With DFT-LDA, we obtain for hexagonal InN (P-6m2) a DOS within ~0.2 eV of EF of 0.162 states/eV per atom, an avg. Fermi velocity vF of 4.122 10⁵ m/s and a total energy per atom referenced to the wurtzite (B4) structure of 556.1 meV/atom. Calculations on NiAs-type CrSb (P63/mmc) (+3.6% biaxial strain in the (10-10) plane) with WC yield a DOS within ~0.2 eV of EF of 0.534 states/eV per atom, an avg. Fermi velocity vF of 4.681 10⁵ m/s, a spin polarization P close to the Fermi level of 40.58 % and a largest local spin magnetic moment μ_spin of 3.115 Bohr magnetons. Experiment gives unstrained CrSb (P63/mmc) an ordered moment of 2.5 μB (for Cr, 5 K, neutron powder diffraction). Calculations on Rh3Si2Se2 (R-3m) with DFT (PBE) yield a DOS within ~0.2 eV of EF of 0.410 states/eV per atom. Calculations on monoclinic ordered NiGe0.25Si0.75 (Pm) (+1.5% [100] uniaxial strain) with rSCAN yield a DOS within ~0.2 eV of EF of 0.294 states/eV per atom. Calculations on InBi (P4/nmm) with MS2 yield a DOS within ~0.2 eV of EF of 0.253 states/eV per atom. With PBE+D3(BJ), we obtain for trigonal C2GePb3 (P3m1) a DOS within ~0.2 eV of EF of 0.234 states/eV per atom. With PBE+U, we obtain for tetragonal Ni2PrSb2 (I4/mmm) (remark: not the ground state; doubtful: the cell isn't fully relaxed) a DOS within ~0.2 eV of EF of 0.397 states/eV per atom, a spin polarization P close to the Fermi level of -1.66 % and a largest local spin magnetic moment μ_spin of 1.929 Bohr magnetons. With WC, we obtain for KHgI3 (Pm-3m) a DOS within ~0.2 eV of EF of 0.368 states/eV per atom. Calculations on cubic AgW (Pm-3m) with RPBE yield a DOS within ~0.2 eV of EF of 1.314 states/eV per atom and an avg. Fermi velocity vF of 3.562 10⁵ m/s. Calculations on trigonal MoS2TaTe2 (P3m1) (+1.6% isotropic strain within the (0001) plane) with optB86b-vdW yield a DOS within ~0.2 eV of EF of 0.564 states/eV per atom. With PBE+D3(BJ), we obtain for rhombohedral BrZr (R-3m) (+1.6% isotropic strain within the (0001) plane) (remark: doubtful) a DOS within ~0.2 eV of EF of 0.178 states/eV per atom. With WC, we obtain for rhombohedral AsBiInSb (R3m) a DOS within ~0.2 eV of EF of 0.574 states/eV per atom. With r2SCAN meta-GGA, we obtain for BaGeCO (R3m) a DOS within ~0.2 eV of EF of 1.242 states/eV per atom and an avg. Fermi velocity vF of 1.508 10⁵ m/s. Calculations on tetragonal Co3Fe4Ni (P4/mmm) (+1.5% [110] uniaxial strain) with WC yield a DOS within ~0.2 eV of EF of 1.056 states/eV per atom, a spin polarization P close to the Fermi level of -71.46 % and a largest local spin magnetic moment μ_spin of 2.784 Bohr magnetons. With DFT (PBE), we obtain for orthorhombic CGe3PbSi3 (Pmm2) a DOS within ~0.2 eV of EF of 0.204 states/eV per atom. With DFT (PBEsol), we obtain for trigonal Mo2Ru3 (P-3m1) a DOS within ~0.2 eV of EF of 0.980 states/eV per atom.